First-principles data

Q: What does GGA-PBEsol give for silicon dioxide (SiO2) (I4/mmm) (at 6 GPa) (remark: doubtful)?
A: The harmonic mean of the directional hole effective masses is 1.857 m₀.

Task: estimate the GGA-PBEsol result for In2GaP3 (P3m1).
Answer: bulk modulus 71 GPa

Task: estimate the r²SCAN result for Ga2Al2PAs3 (P-4m2).
Answer: ε(0) 11.4

Q: What does rSCAN give for ScCdGe (P63mc) (lattice fixed to that of ScAuGe)?
A: The density of states within about 0.2 eV of the Fermi energy is 0.504 states/eV per atom.

Task: estimate the RPBE result for inverse perovskite Ti3InC.
Answer: computed band gap 0.00 eV

Q: What does SevenNet-0 (machine-learned potential) give for ordered Cs0.75Rb1.25O (Cm) (Cm chemical order, 42% hetero-pairs) (remark: doubtful: it relaxed to a cell whose proportions differ from the given one's by over 8%)?
A: The E_form is -0.99 eV per atom.

Q: What does SevenNet-0 (machine-learned potential) give for Sn3SiGe5C9 (P31m) ((0001)-plane biaxial strain: +2%, cell clamped out of plane)?
A: The strain energy is 12.95 meV/atom and the mean in-plane stress (negative in compression) is 7.374 GPa.

Task: estimate the PET-MAD-S 1.6+D3(BJ) (machine-learned potential) result for Ga2AlSb3 (Cc).
Answer: E_form -0.21 eV per atom

Q: What does GGA-PBEsol give for CaPb2Zr3O9 (Amm2) (-2% strain applied along the [010] axis)?
A: The largest Pb–ligand distance in the first coordination shell is 2.344 Å and the average Poisson strain is 0.715 %.

Task: estimate the GGA-PBE result for ordered Hf0.5Ti0.5NiSn (Pmn21) (+1.5% (100) biaxial strain).
Answer: volume 18.7 A^3/atom

Q: What does HSE06@PBE give for a two-dimensional structure of BiSbSe2Te?
A: The computed direct gap Eg,dir is 1.794 eV.

In the lab, InTe (Fm-3m) shows a volume of 29.22 Å³/atom (diffraction).
Q: What does PBE+D3(BJ) give for indium monotelluride (InTe) (P-6m2)?
A: The volume is 35.2 A^3/atom.

Task: estimate the GFN1-xTB (tight binding) result for B6As5N (P31m).
Answer: harmonic mean of the directional hole effective masses 0.326 m₀, VRH shear modulus G 150.9 GPa, polycrystalline Young's modulus (Hill) 354.3 GPa, elastic stiffness constant C11 405.3 GPa and elastic stiffness constant C12 85.97 GPa

Task: estimate the PET-OMat-S (machine-learned potential) result for CoCuIn3 (P3m1).
Answer: VRH shear modulus G 38.36 GPa, polycrystalline Young's modulus (Hill) 99.67 GPa, elastic stiffness constant C11 125.3 GPa, elastic stiffness constant C12 66.84 GPa, elastic stiffness constant C13 46.51 GPa and elastic stiffness constant C33 176.8 GPa

Task: estimate the GGA-PBEsol result for YScAl2N4 (P4/mmm).
Answer: volume 11.0 A^3/atom

Q: What does GGA-PBE give for GaAlSb2 (P-4m2) (+1% uniaxial strain along [110])?
A: The min. optical phonon freq. at Γ (imag. as negative) is 59.11 cm-1.